Simulation summary

AgAuAl2O4 in R-3m
functional: DFT-HSE06
calculated Eg (direct): 2.68 eV
calculated Eg (with SOC): 1.37 eV

Ti3Pd2AuBN2 in #10, (001) facet
functional: DFT-r2SCAN
ΔE_F* (r2SCAN): 0.09 eV

Hf6Ge7Se7 in #38
functional: DFT-r2SCAN
net magnetic moment μ: 0.00 Bohr magnetons per atom

Mg3Mn3V4O16 in #155, (21-31) facet
functional: r²SCAN+U
remark: perhaps lowered by a distortion
surface formation energy: 1.02 J m-2

SbO(AsO4) in #14
functional: r²SCAN+rVV10, averaged at 300 K
direction-averaged hole mass: 6.58 m_0

GeOsSe in #31, elements: metals
functional: DFT-r2SCAN
formation energy E_f of the most favorable swap defect between two different elements: 4.70 eV

Ag2AlBSe4 in #82
functional: r²SCANh
calculated Eg (direct): 2.48 eV
calculated Eg (with SOC): 2.42 eV
crystal density: 5.43 g/cm³
decomposition energy ΔEd (compound minus competing phases): 32 meV/atom

Zn(SH)2 in #43
functional: DFT-HSE06
formation energy: -0.49 eV per atom

Ag2In2SiS6 in #9
functional: an optimally tuned hybrid with spin-orbit coupling
calculated band gap: 2.49 eV
measured: band gap 2.41 eV (monoclinic)

Tl2GeO3 in #15
functional: HSEsol
calculated Eg (direct): 2.38 eV
calculated Eg (with SOC): 2.28 eV
crystal density: 7.69 g/cm³
decomposition energy ΔEd (compound minus competing phases): 27 meV/atom

Li2Sr3Al2ON4 in #14, (32-1) facet
functional: DFT-r2SCAN
surface formation energy: 0.80 J m-2

Pt3In2 in #62
functional: DFT-r2SCAN
compression modulus: 162 GPa

La2Zr4Ti2N9 in #12
functional: DFT-PBEsol
G: 117 GPa
elastic modulus: 292 GPa

1T-ZrS2, neutral vacancy on the S sublattice (VS)
functional: r²SCAN+rVV10
net magnetic moment of the vacancy supercell relative to the pristine supercell: 0.00 Bohr magnetons

Ba5Bi2Te2 in Cmcm
functional: r²SCAN+rVV10
formation energy: -1.54 eV per atom

ZnWN2 in #186
functional: DFT-r2SCAN
cell volume per atom: 10.5 Å^3/atom

AlPO4 in P-1
functional: r²SCAN+U+rVV10
calculated band gap: 6.17 eV
measured: AlPO4 (phase not stated): optical gap 8.1 eV

Zn3Ta2O8 in #15
functional: DFT-HSE06
calculated Eg (direct): 5.40 eV
calculated Eg (with SOC): 5.40 eV
crystal density: 7.09 g/cm³
decomposition energy ΔEd (compound minus competing phases): -14 meV/atom
measured: band gap 4.5 eV (powder, UV-Vis diffuse reflectance)

Ni2In2Ge in #164, (10-10) facet, non-spin-polarized
functional: DFT-r2SCAN
WF: 4.47 eV

AgCdGaTe3 in Cm, (112) surface
functional: DFT-r2SCAN
surface formation energy: 0.28 J m-2

Ni7CuGe2Si2 in #6
functional: DFT-r2SCAN
formation energy: -0.33 eV per atom

BiZnAsO6 in #163
functional: DFT-r2SCAN
G: 91 GPa
elastic modulus: 231 GPa

NiRhPb3 in #62
functional: DFT-PBEsol
crystal density: 12.09 g/cm³
decomposition energy ΔEd (compound minus competing phases): 92 meV/atom
total density of states (TDOS) at EF: 0.47 per eV per atom

K2Ca4Si8O21 in #2
functional: DFT-r2SCAN
crystal density: 2.76 g/cm³
decomposition energy ΔEd (compound minus competing phases): -3 meV/atom
cohesive energy: 6.16 eV per atom

LiGeB6 in #64, H interstitial (H_i)
functional: r²SCAN+rVV10, against HSE06's band edges
donor CTL below the CB minimum: 0.65 eV
acceptor ionization energy ΔEA from the valence band edge: 1.94 eV
deepest defect energy level (above the VBM or below the CBM, whichever is closer): 0.65 eV
formation energy of interstitial H⁺ with the Fermi level at the valence band maximum: 0.52 eV

Ag2BeSnS4 in I-4, (100) surface
functional: DFT-r2SCAN
surface formation energy: 0.58 J m-2

NaLiAl2Te4 in #82
functional: G0W0 with spin-orbit coupling
calculated band gap: 3.74 eV

SnAs2 in Pnnm
functional: DFT-r2SCAN
compression modulus: 58 GPa

La2Ta2O7Cl2 in P42/m
functional: DFT-r2SCAN
G: 41 GPa
elastic modulus: 106 GPa

Ni21B20 in #12
functional: DFT-r2SCAN
net magnetic moment μ: 0.00 Bohr magnetons per atom

Sc2ZrC in R-3m
functional: DFT-r2SCAN
crystal density: 4.16 g/cm³
decomposition energy ΔEd (compound minus competing phases): 197 meV/atom
cohesive energy: 5.66 eV per atom
total density of states (TDOS) at EF: 0.65 per eV per atom

Li7Ta7WO24 in #146
functional: DFT-r2SCAN
cell volume per atom: 10.8 Å^3/atom